First-principles data

With DFT (r2SCAN), we obtain for WPd2Pt [Fmmm, no. 69] a DOS near E_F (about ±0.4 eV) of 0.542 states/eV per atom and a mixing energy relative to WPd3 and WPt3 in the I4/mmm structure of -24.76 meV per atom.

Calculations on Zr6Sn2O [P4/mnc, no. 128] with DFT (r2SCAN) yield a DOS near E_F (about ±0.4 eV) of 0.640 states/eV per atom.

With DFT-PBEsol, we obtain for a neutral Hf vacancy (VHf) (site 3 of 3) in Hf3Zr3CN3 [P1, no. 1] (30-atom supercell) a DOS near E_F (about ±0.4 eV) of 0.496 states/eV per atom.

With r2SCAN+rVV10, we obtain for a two-dimensional structure of Sn3CuO4 [Amm2, no. 38] (1 layer thick) (remark: doubtful) an E_vac − E_F of 4.76 eV.

With DFT-PBEsol, we obtain for Rh substituting for Ge (Rh_Ge) in Cr3Si-type V3Ge (1 out of 8) a DOS near E_F (about ±0.4 eV) of 1.140 states/eV per atom.

With DFT (r2SCAN), we obtain for S substituting for O (SO) (site 7 of 9) in Y2Sc4O9 [Cm, no. 8] (3.7% S-doped) a cell parameter a of 13.64 Å, a lattice parameter b of 3.319 Å, a length of lattice vector c of 8.262 Å, a ⟨d_NN⟩ (dopant site, 4-fold coordination) of 2.524 Å and a relative variation of the volume per atom of 2.827 %.

Calculations on Tl3AsS3 [R3m, no. 160] (+1.6% biaxial strain in the (0001) plane) with DFT-PBEsol yield a cell parameter a of 9.598 Å and a length of lattice vector c of 6.848 Å. Measurements on unstrained Tl3AsS3 (R3m) find a = 9.57, c = 6.991 Å (diffraction).

Calculations on the (0001) surface of AuAl [P63/mcm] (4.8 Å film) with DFT (r2SCAN) (remark: doubtful) yield an E_vac − E_F of 4.60 eV.